{"compound": "Sc5ZrN6", "space_group": "C2/m", "method": "DFT-r2SCAN", "magnetization M [μB per atom]": 0.00}
{"compound": "CoNi2Pt2", "space_group": "C2/m", "method": "r2SCAN+rVV10", "bulk modulus [GPa]": 234}
{"compound": "ordered K0.5Na0.5LiMgSiS4 (101)", "space_group": "Pca2_1", "method": "r2SCAN+rVV10", "remark": "perhaps lowered by a distortion", "γ_surf [J m⁻²]": 0.62}
{"compound": "IrGe2", "space_group": "Fm-3m", "method": "r2SCAN+rVV10", "bulk modulus [GPa]": 163}
{"compound": "Ba2Sn3O8 (22-1)", "space_group": "C2/m", "method": "DFT-r2SCAN", "γ_surf [J m⁻²]": 0.87}
{"compound": "In4Se3", "space_group": "Pmma", "method": "DFT-HSE06", "computed bandgap energy [eV]": 0.00, "experimental value": "In4Se3 (Pnnm): band gap = 0.65 eV"}
{"compound": "CuTa2HS4", "space_group": "Pmma", "method": "HSE06+D3", "magnetization M [μB per atom]": 0.00}
{"compound": "Pr3HfAs2F7", "space_group": "P21/m", "method": "a learned potential, on a structure that the potential relaxed and DFT didn't", "MLIP-relaxed volume (no DFT relaxation) [A^3/atom]": 15.61, "formation energy from a machine-learning potential on its own relaxed structure without DFT relaxation [eV per atom]": -3.451, "energy relative to competing phases from a machine-learning potential, on a geometry optimized with the potential but not with DFT [meV per atom]": 71}